First-principles data

compound & symmetry & functional & average volume per atom [Å^3/atom] & measured \\
\hline
Sr6AlGaN6 & P-6 & PW91 & 19.6 & - \\
MgPbSSe & R3m & PET-MAD-S 1.6 (machine-learned potential) & 23.4 & - \\
FePtNi$_2$ & Imma & GGA-PBEsol & 12.0 & - \\
ThSbTe & P4/nmm & r²SCAN & 30.3 & - \\
Pb4HfZrTi2O12 & I4mm & r²SCAN & 13.6 & - \\
InGaSe$_2$ & P3m1 & PBE+D3(BJ) & 26.8 & - \\
In$_3$AlNP$_3$ & Amm2 & r²SCAN & 21.6 & - \\
In$_2$Ga$_3$As$_5$ & C2 & MACE-MPA-0 (machine-learned potential) & 26.1 & - \\
InAl$_2$P$_3$ & P3m1 & GFN1-xTB (tight binding) & 23.1 & - \\
GaAlO$_3$ & R$\bar{3}$ & PET-OMAD-S+D3(BJ) (machine-learned potential) & 9.0 & - \\
Al$_4$AsP$_3$ & P$\bar{4}$3m & PBEsol+D3(BJ) & 20.5 & - \\
malayaite (CaSnSiO$_5$) & - & rigid-ion Morse (force field) & 12.5 & volume = 12.16 Å³/atom (diffraction) \\